Calculated properties

At the r²SCAN level, MgZr2C (R-3m) shows a volume of 18.9 Å³/atom.
According to r2SCAN+rVV10, cubic Sn₃InN (No. 221) has a theoretical band gap of 0.00 eV.
Measurements on SrO (Fm-3m) find a volume of 17.01 Å³/atom (diffraction). At the PET-OMAD-S (machine-learned potential) level, SrO (P63/mmc) (started as P63/mmc) shows a volume of 19.8 Å³/atom.
According to r2SCAN+SOC, ZrGeSb (P4/nmm) (-1% uniaxial strain along [001]) has a density of states within about 0.2 eV of the Fermi level of 0.329 states/eV per atom, an energy relative to the unstrained cell of 1.285 meV/atom and a uniaxial stress, positive in tension of -1.944 GPa.
At the GGA-PBEsol level, orthorhombic InB₄P₃As₂ (No. 44) shows a volume of 14.6 Å³/atom.
At the DFT-LDA level, monoclinic tin(II) bromide (SnBr₂) (No. 12) (+1.5% strain applied along the [100] axis) (remark: without LO-TO splitting) shows a top optical phonon of 160 cm-1.
According to SCAN+rVV10, cubic LiCaZrAu (No. 216) has a volume of 20.8 Å³/atom.
In the lab, Au (Fm-3m) shows a volume of 16.88 Å³/atom (293 K, diffraction). At the AM05 level, gold (Au) shows a volume of 16.9 Å³/atom.
At the SCAN level, cubic MgSc₃N (No. 221) shows a density of states within about 0.2 eV of the Fermi level of 0.938 states/eV per atom.
According to GGA-PBEsol, tetragonal Ge₂CSi₅ (No. 82) has a highest zone-centre vibration of the computed cell of 691.5 cm⁻¹ and an energy of mixing from Ge3Si5 and C3Si5 in the I-42m structure of 50.69 meV/atom.
At the r²SCAN level, monoclinic Cs₂WO₂S₂ (No. 15) shows a volume of 29.3 Å³/atom.
According to GGA-PBEsol, PdHgF6 (R-3) (remark: without LO-TO splitting) has a top optical phonon of 562 cm-1.
At the DFT-LDA level, TiAg5 (P4/mmm) (on the lattice of ZrAg5) shows a density of states within about 0.2 eV of the Fermi level of 0.758 states/eV per atom and a largest spin moment on one atom of 0.000 μB.
According to DD-r2SCANH, HgAl2Se2Te2 (C2) has a theoretical band gap of 2.19 eV.
At the optB88-vdW level, monoclinic AgAu₅Zn₄ (No. 12) (remark: doubtful: it includes the strain energy of another functional's geometry) shows an energy of mixing from Au3Zn2 and Ag3Zn2 in the Immm structure of -0.516 meV/atom.
According to GW (G0W0 from r2SCAN), monoclinic La₄O₂TeS₃ (No. 8) has a theoretical band gap of 1.85 eV.